According to r2SCAN, Rb4OBr2 [I4/mmm] has an atomic volume of 36.6 Å³/atom. Measurements on it find a volume of 36.52 Å³/atom (diffraction). According to rVV10, a Nb substitutional on Pt in PtTe [R-3m] (1 in every 14 substituted) has a near-Fermi-level density of states (DOS, window half-width ≈ 0.4 eV) of 0.518 states/eV per atom. According to SevenNet-l3i5 (machine-learned potential), a neutral Ni-site vacancy (site 3 of 4) in Mn2Ni9Sb [P4/mmm] (48-atom simulation cell, with respect to the elemental phases) has an E_form of 1.43 eV. At the r2SCAN level, a Cr substitutional on Fe in L12 Fe3Pt (1 in every 24 substituted) (remark: doubtful: the cells may differ in a second way, such as a distortion that only some of them made, so their differences needn't come from the stated change) shows a near-Fermi-level density of states (DOS, window half-width ≈ 0.4 eV) of 0.765 states/eV per atom, a spin polarization around the Fermi energy of -57.45 %, a total spin moment ms of the cell of 74.09 μ_B and a largest single-site spin moment (m_max) of 3.188 μ_B. According to PBEsol, Ir substituting for Co in CoPt3 [Pmmm] (1 in 8) has a lattice constant a of 2.713 Å, a b-axis length of 3.820 Å, a length of lattice vector c of 5.475 Å, an average bond length at the dopant site (12 nearest neighbors) of 2.721 Å and an atomic volume change ΔΩ/Ω0 of 0.625 %. According to HSE06, a neutral O vacancy (next to 1 Mo) in MoO3 [Pnna] (32-atom cell, Mo-rich) (remark: doubtful: it includes the strain energy of another functional's geometry) has an E_form of 1.41 eV. At the r2SCAN level, the (101) surface of CaWO4 [I41/a] (4.7 Å film) shows an E_vac − E_CBM of 2.13 eV. According to r2SCAN+rVV10, a Mn substitutional on vanadium in A15 V3Co (1 in every 24 substituted) (remark: doubtful) has a near-Fermi-level density of states (DOS, window half-width ≈ 0.4 eV) of 0.905 states/eV per atom, a spin polarization around the Fermi energy of 4.16 %, a total spin moment ms of the cell of 2.443 μ_B and a largest single-site spin moment (m_max) of 2.417 μ_B.